Computed values

- CeHfO4 in P4/nmm, 2 + 2 superlattice: GGA-PBEsol ρ$_{calc}$ 8.905 g/cm³, ⟨d$_{NN}$⟩ 2.247 angstrom, cell parameter a 3.684 angstrom, lattice parameter c 10.51 angstrom, average distance d$_{avg}$ from Ce to the 8 nearest atoms 2.307 angstrom, average distance d$_{avg}$ from Hf to the 8 nearest atoms 2.221 angstrom
- PdNiCo$_{2}$Fe$_{2}$ in No. 156, 1/1 SL: GGA-PBEsol ρ$_{calc}$ 9.475 g/cm³, ⟨d$_{NN}$⟩ 2.476 angstrom, cell parameter a 2.549 angstrom, lattice parameter c 12.30 angstrom, average distance d$_{avg}$ from Ni to the 12 nearest atoms 2.507 angstrom, average distance d$_{avg}$ from Pd to the 12 nearest atoms 2.595 angstrom
- Cd3ZnTeSSe2 in Pm, 1 + 1 superlattice: GGA-PBEsol ρ$_{calc}$ 5.538 g/cm³, cell parameter a 6.939 angstrom, lattice parameter b 4.254 angstrom, lattice parameter c 7.316 angstrom, conventional unit cell angle β 90.41 degrees, average distance d$_{avg}$ from S to the 4 nearest atoms 2.491 angstrom
- TiAlW4 in Cmmm, 1 + 1 superlattice: GGA-PBEsol ρ$_{calc}$ 14.46 g/cm³, ⟨d$_{NN}$⟩ 2.690 angstrom, cell parameter a 3.153 angstrom, lattice parameter b 4.487 angstrom, lattice parameter c 13.15 angstrom, average distance d$_{avg}$ from Ti to the 8 nearest atoms 2.737 angstrom
- ordered Mg$_{0.25}$Cd$_{0.75}$Se$_{0.5}$S$_{0.5}$ in No. 111, 2/2 SL: GGA-PBE ρ$_{calc}$ 4.469 g/cm³, ⟨d$_{NN}$⟩ 2.558 angstrom, cell parameter a 6.011 angstrom, lattice parameter c 12.00 angstrom, average distance d$_{avg}$ from S to the 4 nearest atoms 2.558 angstrom, average distance d$_{avg}$ from Se to the 4 nearest atoms 2.648 angstrom
- AgCd in No. 187, 3/3 SL: GGA-PBE ρ$_{calc}$ 9.218 g/cm³, ⟨d$_{NN}$⟩ 2.956 angstrom, cell parameter a 3.060 angstrom, lattice parameter c 14.68 angstrom, average distance d$_{avg}$ from Cd to the 12 nearest atoms 3.083 angstrom, average distance d$_{avg}$ from Ag to the 12 nearest atoms 2.995 angstrom
- monoclinic RuPtNi2Si4 in Pm, No. 6, periodic 1/1 multilayer: GGA-PBE ρ$_{calc}$ 8.125 g/cm³, ⟨d$_{NN}$⟩ 2.355 angstrom, cell parameter a 5.525 angstrom, lattice parameter b 3.194 angstrom, lattice parameter c 6.090 angstrom, conventional unit cell angle β 90.08 degrees
- ordered NiPdSi$_{0.5}$Ge$_{1.5}$ in No. 6, 1/1 SL: r²SCAN ρ$_{calc}$ 8.300 g/cm³, ⟨d$_{NN}$⟩ 2.370 angstrom, cell parameter a 5.530 angstrom, lattice parameter b 3.473 angstrom, lattice parameter c 6.002 angstrom, conventional unit cell angle β 90.28 degrees
- GaSbSe$_{3}$ in No. 9: GGA-PBE ρ$_{calc}$ 4.848 g/cm³, ⟨d$_{NN}$⟩ 2.489 angstrom, cell parameter a 11.19 angstrom, lattice parameter b 7.543 angstrom, lattice parameter c 7.295 angstrom, conventional unit cell angle β 107.6 degrees
- trititanium aluminide in No. 194: GGA-PBEsol ρ$_{calc}$ 4.401 g/cm³, ⟨d$_{NN}$⟩ 2.795 angstrom, cell parameter a 5.683 angstrom, lattice parameter c 4.603 angstrom, average distance d$_{avg}$ from Al to the 12 nearest atoms 2.825 angstrom [measured: density = 4.2 g/cm³, a = 5.798, c = 4.641 Å (D0_19, powder, 25.5 at.% Al, X-ray diffraction)]
- ordered SrZr$_{0.5}$Ti$_{0.5}$O$_{3}$ in No. 123, 2/2 SL: GGA-PBEsol ρ$_{calc}$ 5.245 g/cm³, ⟨d$_{NN}$⟩ 2.143 angstrom, cell parameter a 4.031 angstrom, lattice parameter c 15.99 angstrom, average distance d$_{avg}$ from Ti to the 6 nearest atoms 1.979 angstrom, average distance d$_{avg}$ from Zr to the 6 nearest atoms 2.041 angstrom
- W2ReMoSe8 in P-6m2, 1 + 1 superlattice: PBE+D3(BJ) ρ$_{calc}$ 9.040 g/cm³, ⟨d$_{NN}$⟩ 2.529 angstrom, cell parameter a 3.271 angstrom, lattice parameter c 25.40 angstrom, average distance d$_{avg}$ from Mo to the 6 nearest atoms 2.525 angstrom, average distance d$_{avg}$ from Re to the 6 nearest atoms 2.523 angstrom
- CdCaAsH in No. 123, 2/2 SL: GGA-PBEsol ρ$_{calc}$ 4.863 g/cm³, ⟨d$_{NN}$⟩ 2.444 angstrom, cell parameter a 4.557 angstrom, lattice parameter c 15.03 angstrom, average distance d$_{avg}$ from Ca to the 2 nearest atoms 2.279 angstrom, average distance d$_{avg}$ from Cd to the 2 nearest atoms 2.279 angstrom
- ordered In$_{0.5}$Al$_{0.25}$Ga$_{0.25}$Sb$_{0.5}$As$_{0.5}$ in No. 7, 2/2 SL: GGA-PBEsol ρ$_{calc}$ 5.228 g/cm³, ⟨d$_{NN}$⟩ 2.549 angstrom, cell parameter a 7.471 angstrom, lattice parameter b 8.662 angstrom, lattice parameter c 7.486 angstrom, conventional unit cell angle β 109.3 degrees
- Sc2TaNbO8 in Pmmm, 1 + 1 superlattice: GGA-PBE ρ$_{calc}$ 5.595 g/cm³, ⟨d$_{NN}$⟩ 2.011 angstrom, cell parameter a 3.136 angstrom, lattice parameter b 6.714 angstrom, lattice parameter c 6.931 angstrom, average distance d$_{avg}$ from Ta to the 6 nearest atoms 2.012 angstrom
- YScIn in P3m1, 2 + 2 superlattice: GGA-PBE ρ$_{calc}$ 5.337 g/cm³, ⟨d$_{NN}$⟩ 3.072 angstrom, cell parameter a 5.223 angstrom, lattice parameter c 6.550 angstrom, average distance d$_{avg}$ from Sc to the 11 nearest atoms 3.324 angstrom, average distance d$_{avg}$ from Y to the 11 nearest atoms 3.355 angstrom
- orthorhombic platinum monogermanide: GGA-PBE ρ$_{calc}$ 13.20 g/cm³, ⟨d$_{NN}$⟩ 2.510 angstrom, cell parameter a 5.823 angstrom, lattice parameter b 3.743 angstrom, lattice parameter c 6.181 angstrom, average distance d$_{avg}$ from Pt to the 10 nearest atoms 2.774 angstrom [measured: a = 5.75, b = 3.72, c = 6.11 Å (powder, X-ray diffraction, on the paper's own axes)]
- ordered Zr$_{0.5}$Ti$_{0.5}$N in No. 187, 3/3 SL: GGA-PBE ρ$_{calc}$ 6.361 g/cm³, ⟨d$_{NN}$⟩ 2.212 angstrom, cell parameter a 3.076 angstrom, lattice parameter c 15.97 angstrom, average distance d$_{avg}$ from Zr to the 6 nearest atoms 2.260 angstrom, average distance d$_{avg}$ from Ti to the 6 nearest atoms 2.180 angstrom
- V$_{2}$MoHfO$_{8}$ in No. 21, 2/2 SL: GGA-PBEsol ρ$_{calc}$ 5.835 g/cm³, ⟨d$_{NN}$⟩ 1.934 angstrom, cell parameter a 5.454 angstrom, lattice parameter b 9.676 angstrom, lattice parameter c 10.88 angstrom, average distance d$_{avg}$ from Mo to the 6 nearest atoms 1.950 angstrom
- CrWN$_{2}$ in No. 194: GGA-PBEsol ρ$_{calc}$ 12.06 g/cm³, ⟨d$_{NN}$⟩ 2.086 angstrom, cell parameter a 2.803 angstrom, lattice parameter c 10.68 angstrom, average distance d$_{avg}$ from Cr to the 6 nearest atoms 2.074 angstrom
- Al2AsP in R3m, 1 + 1 superlattice: GGA-PBEsol ρ$_{calc}$ 3.064 g/cm³, ⟨d$_{NN}$⟩ 2.393 angstrom, cell parameter a 3.941 angstrom, lattice parameter c 19.32 angstrom, average distance d$_{avg}$ from P to the 4 nearest atoms 2.390 angstrom, average distance d$_{avg}$ from As to the 4 nearest atoms 2.439 angstrom
- NiSn in P63/mmc: r²SCAN ρ$_{calc}$ 8.663 g/cm³, ⟨d$_{NN}$⟩ 2.563 angstrom, cell parameter a 3.946 angstrom, lattice parameter c 5.043 angstrom, average distance d$_{avg}$ from Sn to the 6 nearest atoms 2.604 angstrom [measured: a = 4.048, c = 5.123 Å (NiAs type, 298 K)]
- Sn3Ge in P-4m2: GGA-PBEsol ρ$_{calc}$ 5.616 g/cm³, ⟨d$_{NN}$⟩ 2.712 angstrom, cell parameter a 4.473 angstrom, lattice parameter c 6.336 angstrom, average distance d$_{avg}$ from Ge to the 4 nearest atoms 2.682 angstrom
- MoTaS$_{4}$ in No. 187: rev-vdW-DF2 ρ$_{calc}$ 5.999 g/cm³, ⟨d$_{NN}$⟩ 2.444 angstrom, cell parameter a 3.248 angstrom, lattice parameter c 12.27 angstrom, average distance d$_{avg}$ from S to the 3 nearest atoms 2.444 angstrom